{"formula": "Cd2ZnS2Te", "sg": "Cm", "xc": "r2SCAN0", "computed widest gap near the Fermi level [eV]": 2.443, "computed gap between filled and empty levels [eV]": 2.443}
{"formula": "chalcopyrite cadmium silicon arsenide", "case": "Pd dopant on a Si site (PdSi), 1 in 8", "xc": "DFT-HSE06", "computed widest gap near the Fermi level [eV]": 0.622, "computed gap between filled and empty levels [eV]": 0.000, "measured": "undoped CdSiAs2 (chalcopyrite, I-42d): band gap = 1.55 eV (at Γ)"}
{"formula": "SbAs3Te6", "sg": "P21/m", "case": "Pb dopant on an As site (PbAs) (site 1 of 3), 1 in 12", "xc": "r2SCAN+D3(BJ)", "computed widest gap near the Fermi level [eV]": 0.243, "computed gap between filled and empty levels [eV]": 0.000}
{"formula": "InAl5As6", "sg": "C2", "case": "neutral In-site vacancy (VIn), 48-atom cell", "xc": "DFT-HSE06", "computed widest gap near the Fermi level [eV]": 1.120, "computed gap between filled and empty levels [eV]": 0.679, "net spin moment of the cell [μB]": 3, "largest spin moment on one atom [μB]": 0.336}
{"formula": "MgSnO2", "sg": "Aem2", "case": "neutral native O interstitial (O_i), 32-atom cell", "xc": "HSE06+D3(BJ)", "remark": "doubtful", "computed widest gap near the Fermi level [eV]": 0.726}
{"formula": "WMo3S4Se4", "sg": "Pmm2", "xc": "r2SCAN50", "computed widest gap near the Fermi level [eV]": 3.271, "computed gap between filled and empty levels [eV]": 3.271}
{"formula": "ScNiAlO4", "sg": "Imma", "case": "neutral O-site vacancy (VO) (4-fold site), 28-atom cell", "xc": "DD-r2SCANH", "remark": "not the ground state", "computed widest gap near the Fermi level [eV]": 3.012, "computed gap between filled and empty levels [eV]": 3.012, "net spin moment of the cell [μB]": 8, "largest spin moment on one atom [μB]": 1.756}
{"formula": "Pb7S2Se3Te2", "sg": "P-1", "xc": "DFT-HSE06", "computed widest gap near the Fermi level [eV]": 0.872, "computed gap between filled and empty levels [eV]": 0.872}
{"formula": "Zr3GeO8", "sg": "I-42m", "case": "neutral Li interstitial (Li_i), 24-atom cell", "xc": "M06-SX", "computed widest gap near the Fermi level [eV]": 5.400, "computed gap between filled and empty levels [eV]": 0.458, "net spin moment of the cell [μB]": 1, "largest spin moment on one atom [μB]": 0.261}
{"formula": "MgZn3S2Te2", "sg": "Pm", "case": "Se dopant on a S site (SeS) (next to 1 Mg and 3 Zn), 1 in 8", "xc": "DFT-r2SCAN", "computed widest gap near the Fermi level [eV]": 1.217, "computed gap between filled and empty levels [eV]": 1.217}
{"formula": "AlB2N3", "sg": "Pm", "case": "neutral B-site vacancy (VB) (site 1 of 4), 48-atom cell", "xc": "DFT-PBEsol", "computed widest gap near the Fermi level [eV]": 2.380, "computed gap between filled and empty levels [eV]": 0.236}
{"formula": "Fe3Al2Si3", "sg": "P-1", "xc": "RS-DDH", "computed widest gap near the Fermi level [eV]": 0.602, "computed gap between filled and empty levels [eV]": 0.602, "measured": "band gap = 0.18 eV (polycrystal, Arrhenius plot of resistivity)"}
{"formula": "Ag2ZnSiO4", "sg": "Pc", "case": "Nb substituting for Si, 1 in 4", "xc": "DFT-HSE06", "computed widest gap near the Fermi level [eV]": 1.996, "computed gap between filled and empty levels [eV]": 0.000}
{"formula": "K2TlAsCl6", "sg": "R3", "case": "Sr substituting for K (site 1 of 2), 1 in 6", "xc": "DD-RSH-CAM", "remark": "doubtful: the run may have ended in a false, metastable or unconverged electronic or spin state", "computed widest gap near the Fermi level [eV]": 2.020, "computed gap between filled and empty levels [eV]": 0.000}
{"formula": "CdHg5SeTe5", "sg": "P1", "xc": "rMGGAC", "computed widest gap near the Fermi level [eV]": 0.550, "computed gap between filled and empty levels [eV]": 0.550}
{"formula": "MgCd3Te4", "sg": "Pmm2", "case": "I substituting for Te (next to 4 Cd), 12.5% I", "xc": "mTASK", "computed widest gap near the Fermi level [eV]": 2.390, "computed gap between filled and empty levels [eV]": 0.000}
{"formula": "MgHgZn4Te6", "sg": "P3m1", "case": "Al substituting for Zn (site 2 of 4), 25% Al", "xc": "DFT-r2SCAN", "computed widest gap near the Fermi level [eV]": 0.301, "computed gap between filled and empty levels [eV]": 0.000}
{"formula": "ScGaAl6N8", "sg": "Pm", "case": "neutral N-site vacancy (VN) (site 4 of 8), 32-atom cell", "xc": "DFT-HSE06", "computed widest gap near the Fermi level [eV]": 2.630, "computed gap between filled and empty levels [eV]": 0.000}
{"formula": "CsCaI3", "sg": "R-3c", "xc": "DFT-r2SCAN", "computed widest gap near the Fermi level [eV]": 4.356, "computed gap between filled and empty levels [eV]": 4.356}
{"formula": "kesterite Cu2ZnSnSe4", "sg": "I-4", "case": "I substituting for Se, 1 in 20", "xc": "DFT-HSE06", "computed widest gap near the Fermi level [eV]": 0.535, "computed gap between filled and empty levels [eV]": 0.000, "measured": "undoped Cu2ZnSnSe4 (kesterite, I-4): band gap = 1.0 eV (approximate value)"}
{"formula": "Rb2GeF6", "sg": "P63mc", "case": "neutral Ge vacancy, 36-atom cell", "xc": "LC-ωPBE", "remark": "doubtful: the cell, or its vacuum, may be too small for this result", "computed widest gap near the Fermi level [eV]": 9.565, "computed gap between filled and empty levels [eV]": 9.565, "net spin moment of the cell [μB]": 4, "largest spin moment on one atom [μB]": 0.719}
{"formula": "AgInTe2 (silver indium telluride)", "sg": "I-42d", "xc": "DD-r2SCANH", "computed widest gap near the Fermi level [eV]": 1.110, "computed gap between filled and empty levels [eV]": 1.110, "measured": "band gap = 0.96 eV"}
{"formula": "CsLaCdTe3", "sg": "Cmcm", "case": "S dopant on a Te site (STe) (4-fold site), 1 in 18", "xc": "EV93", "computed widest gap near the Fermi level [eV]": 2.133, "computed gap between filled and empty levels [eV]": 2.133}
{"formula": "ordered In0.8Al0.2Sb", "sg": "I-4", "xc": "HSE06+SOC", "computed widest gap near the Fermi level [eV]": 0.478, "computed gap between filled and empty levels [eV]": 0.478}